crystal  space group  case  method  remark  result  experimental value
NiAs-type ScTe  P63/mmc  -2% uniaxial strain along [1-100]  HISS  -  calculated bandgap energy 0.00 eV  -
NaCaScF$_{6}$  P3, no. 143  -  r2SCAN  doubtful  m$_{e}$* 5.34 mₑ  -
In2PSb  Pmc21  -  PET-OMat-S (machine-learned potential)  -  lowest ω$_{opt}$(Γ) (< 0 if imaginary) 35.52 1/cm  -
Re$_{2}$MoS$_{5}$Te  Cm, no. 8  -  r2SCAN+D3(BJ)  doubtful: the cell and its end members may not have kept one structure  energy of mixing ΔE$_{mix}$ (reference states: Mo$_{3}$S$_{5}$Te and Re$_{3}$S$_{5}$Te, both in space group Cm) 2.715 meV per atom  -
antiperovskite Sr3NSb  Pm-3m  -2% biaxial strain in the (001) plane  HSE12s  -  calculated min. direct gap 0.807 eV  unstrained Sr3NSb (Pm-3m): band gap = 1.15 eV (powder, diffuse reflectance)
Cs$_{2}$SrS$_{2}$O$_{8}$  R$\bar{3}$m, no. 166  -  r2SCAN  doubtful  hole eff. mass (directional harmonic avg.) 7.972 mₑ  -
ordered AgIn$_{1.5}$Al$_{1.5}$  R32, no. 155  -  LDA  doubtful  N(E) within ~0.2 eV of E$_{F}$ 0.403 states/eV per atom  -
La$_{2}$AsSe  P4/mmm, no. 123  -  PET-OMAD-S (machine-learned potential)  -  isotropic shear modulus μ (Hill approximation) 19.71 GPa; E$_{Hill}$ 54.25 GPa; stiffness matrix element C11 100.0 GPa; stiffness matrix element C12 89.42 GPa; stiffness matrix element C13 27.93 GPa; stiffness matrix element C33 168.4 GPa  -